Computed values

Compound & Space group & Theory & Calculated bandgap energy [eV] & experiment \\
\hline
Si$_{3}$H$_{4}$ & P3, no. 143 & GW (G0W0@r²SCAN) & 3.24 & - \\
ScIn$_{2}$Ga$_{3}$O$_{9}$ & P6$_{3}$cm, no. 185 & HSE06 & 3.93 & - \\
wakefieldite (cerium(III) vanadate) & - & r²SCAN+U & 0.06 & band gap 1.8 eV (powder, diffuse reflectance) \\
SnB$_{12}$Cl$_{12}$ & R3, no. 146 & r2SCAN & 3.30 & - \\
half-Heusler TaFeSb & F-43m & HSE06 & 1.59 & band gap 0.53 eV (room-temperature FTIR reflectance) \\
K$_{3}$TeSeSBr & Pm, no. 6 & r2SCAN & 1.18 & - \\
HgTaO$_{3}$ & P-4n2, no. 118 & HSE06 & 4.48 & - \\
Ni$_{2}$RhIr$_{2}$ & Cmcm, no. 63 & r2SCAN & 0.00 & - \\
MgGa2S4 & Fd-3m & DD-RSH-CAM with spin-orbit coupling & 2.86 & - \\
Ba$_{2}$La$_{4}$Mg$_{3}$HfTa$_{2}$O$_{18}$ & P2$_{1}$/c, no. 14 & HSE06 & 5.77 & - \\
KGeB$_{6}$ & Cmce, no. 64 & r2SCAN & 0.00 & - \\
CaCo$_{2}$O$_{4}$ & Pnma, no. 62 & r²SCAN+rVV10 & 1.29 & - \\
ZnSb$_{2}$ & P2$_{1}$/c, no. 14 & HSE06 & 0.88 & - \\
CsTaO$_{3}$ (cesium metatantalate) & P2$_{1}$/c, no. 14 & HSE06 & 5.82 & - \\
KSbSeS & Cc, no. 9 & HSE06 & 1.92 & - \\
SrLu$_{3}$GaSiO$_{9}$ & P2$_{1}$/c, no. 14 & HSE06 & 5.54 & - \\